Calculated properties

Crystal & Space group & System & Method & Remark & Result & experimental value \\
\hline
ScGe2InTe5 & P3m1 & - & LDA & - & total DOS at the Fermi energy 0.147 states/eV per atom & - \\
Zn3B2Ge3C2 & P-6m2 & - & PBEsol & - & D(E) averaged from about 0.2 eV below to about 0.2 eV above EF 0.206 states/eV per atom & - \\
ordered Ga0.5Al1.5O3 & R3 & - & optB88-vdW & - & calculated smallest direct gap 4.969 eV & Ga0.5Al1.5O3 (alloy, R-3c): band gap 7.88 eV (film, XPS energy-loss onset) \\
ZrNiSi2 & Pmn21 & -1% biaxial strain parallel to (010) & SCAN & - & D(E) averaged from about 0.2 eV below to about 0.2 eV above EF 0.264 states/eV per atom & - \\
ordered Sn0.5Ge0.5O2 & Cmmm & - & HSE06@PBE & - & calculated bandgap 2.35 eV & - \\
SrPt2As2 & P4/nmm & - & revPBE & doubtful: it includes the strain energy of another functional's geometry & formation energy -0.70 eV atom⁻¹ & - \\
SnSi2O6 & C2 & - & rev-vdW-DF2 & - & effective mass of electrons 0.55 m0 & - \\
Ag2PbO2 & C2/c & uniaxially strained by -3% along [100], zero transverse strain & WC & doubtful & harmonic mean of the directional hole effective masses 0.955 m0 & - \\
Li2VNbO6 & Amm2 & - & AM05 & - & calculated bandgap 2.19 eV & - \\
W2Mo2S3Se5 & P3m1 & at 2 GPa & PET-OMAD-S+D3(BJ) (machine-learned potential) & - & average volume per atom 17.4 Å^3/atom & - \\
V4CN3 & Pmmm & - & GFN1-xTB (tight binding) & - & lowest zone-centre optic mode frequency (negative when imaginary) 75.31 cm^-1 & - \\
defect chalcopyrite HgAl2Te4 & - & - & PBEsol & doubtful & effective mass of electrons 0.28 m0 & - \\
FeB-type LaSi & Pnma & P = 4 GPa & PBEsol & - & a 8.220 Å; lattice parameter b 3.891 Å; cell parameter along the c axis 5.894 Å; theoretical density 5.884 g/cc; average nearest-neighbor distance ⟨dNN⟩ 2.757 Å; shortest bond length from La to its first coordination sphere 3.064 Å & LaSi (Pnma): a = 8.38, b = 3.99, c = 6.02 Å (diffraction, on the paper's own axes); LaSi (orthorhombic, Pnma) at ambient pressure: density 5.386 g/cm³ (X-ray density) \\
TiSi5C6 & P3m1 & +1% [11-20] uniaxial strain & PBEsol & - & E_strain 1.234 meV/atom; uniaxial stress (tension positive) 3.869 GPa & - \\
Sr2NbZrO6 & P4/mmm & P = 15 GPa & AM05 & - & average volume per atom 12.7 Å^3/atom & - \\
WMo2 & Fmmm & - & PBEsol & - & longest W–neighbour distance in the first coordination sphere 2.722 Å & - \\
Fe2O3 & R-3c & under biaxial strain of +1.5% in the (10-10) plane, other dimensions fixed & PBEsol & - & calculated bandgap 0.00 eV & unstrained Fe2O3 (hematite, R-3c): band gap 2.2 eV (direct) \\
HfZr2CN2 & C2/m & - & PET-OMat-S (machine-learned potential) & - & shear modulus (VRH average) 148.5 GPa; E_VRH 367.3 GPa; Hill-averaged Poisson ratio 0.237; isotropic aggregate VP 6.909 km s⁻¹; S-wave velocity of the polycrystalline material 4.057 km s⁻¹; elastic Debye temperature θD 580.0 K & - \\
Hf3GeO8 & Pmm2 & - & PBEsol & doubtful & harmonic mean of the directional hole effective masses 1.735 m0 & - \\
Si2GeSn & P-4m2 & -0.8% uniaxial strain along [110] & GFN1-xTB (tight binding) & - & E_strain 0.318 meV/atom; uniaxial stress (tension positive) -0.478 GPa & - \\
AgAlNF & P3m1 & - & optB88-vdW & - & D(E) averaged from about 0.2 eV below to about 0.2 eV above EF 0.499 states/eV per atom; average electron speed at the Fermi level 2.951 10⁵ m/s & - \\
příbramite (CuSbSe2) & - & - & PBE & - & longest Se–neighbour distance in the first coordination sphere 2.766 Å & - \\
CoAlNi2 & R3m & - & EAM (force field) & doubtful: it relaxed to a cell whose proportions differ from the given one's by over 8% & lowest zone-centre optic mode frequency (negative when imaginary) 85.52 cm^-1 & - \\
ordered CoGe0.5Si0.5 & P21 & -1% [100] uniaxial strain & CHGNet 0.3.0+D3(BJ) (machine-learned potential) & - & average volume per atom 11.2 Å^3/atom & - \\